{"compound": "CsRb4Ca2As3", "space_group": "I4/mmm", "method": "DFT-PBE", "density [g/cm³]": 3.416, "mean distance to the nearest neighbour [Å]": 3.429, "lattice constant a [Å]": 5.454, "lattice constant c [Å]": 25.48, "mean distance from Rb to its 11 nearest neighbours [Å]": 3.772, "mean distance from Cs to its 11 nearest neighbours [Å]": 3.778}
{"compound": "Rb2S3", "space_group": "Cmc21", "system": "(100) surface, 3.8 Å film", "method": "PBE+D3(BJ)", "electron affinity [eV]": 2.39}
{"compound": "GeSiC2", "space_group": "R3m", "system": "neutral carbon self-interstitial (C(i)), supercell size: 28 atoms", "method": "DFT-PBEsol", "largest shift of a host atom [Å]": 0.660}
{"compound": "CdZnSSe (11-20) surface", "space_group": "P3m1", "system": "d_slab = 8.2 Å", "observed": "Cd0.5Zn0.5S0.5Se0.5 (wurtzite, P63mc): band gap 2.43 eV (film, 300 K, optical transmission)", "method": "HSE06@PBE", "calculated smallest direct gap [eV]": 2.794}
{"compound": "Al2PSb", "space_group": "R3m", "system": "germanium atom occupying an antimony lattice site (Ge(Sb)), 1 out of 7", "method": "DFT-PBE", "substitution energy [eV]": 0.52}
{"compound": "CdZn2SSe2", "space_group": "Cm", "method": "DFT-PBE", "energy of formation [eV/atom]": -0.69}
{"compound": "SiGeO4 (110) surface", "space_group": "C2221", "system": "d_slab = 10.0 Å", "method": "DFT-PBEsol", "mean distance to the nearest neighbour [Å]": 1.673, "shortest distance between two atoms [Å]": 1.631}
{"compound": "Sc2In2AlN5", "space_group": "Imm2", "system": "(010) surface, 9.2 Å film", "method": "DFT-PBE", "electron affinity [eV]": 3.19}
{"compound": "Ge5S7Se3", "system": "sheet", "method": "HSE03", "remark": "doubtful", "electron affinity [eV]": 5.57}
{"compound": "Ga4AlAs2P2Sb", "space_group": "Cm", "method": "SevenNet-l3i5 (machine-learned potential)", "volume [Å³/atom]": 23.5}
{"compound": "delta-Pd2Al3", "system": "nickel atom occupying a palladium lattice site (Ni(Pd)), 1 out of 12", "method": "MS2", "density of states within about 0.4 eV of the Fermi level [states/eV per atom]": 0.251}
{"compound": "In2TeS", "space_group": "Pmn21", "system": "(100) surface, 8.4 Å film", "method": "DFT-HSE06", "calculated band gap [eV]": 1.40}
{"compound": "InAl", "space_group": "Pm", "method": "PET-OMat-S (machine-learned potential)", "remark": "doubtful: it relaxed to a cell whose proportions differ from the given one's by over 8%", "volume [Å³/atom]": 22.6}
{"compound": "BeZnSTe (11-20) surface", "space_group": "R3m", "system": "d_slab = 5.9 Å", "method": "HSE06@PBE", "electron affinity [eV]": 3.78}
{"compound": "SrAg2Si2 (100) surface", "space_group": "I4/mmm", "system": "d_slab = 4.4 Å", "method": "r2SCAN+D3(BJ)", "remark": "doubtful", "density of states within about 0.2 eV of the Fermi level [states/eV per atom]": 0.688}
{"compound": "TiRuO4", "space_group": "Cmmm", "method": "PET-OMat-S (machine-learned potential)", "volume [Å³/atom]": 10.8}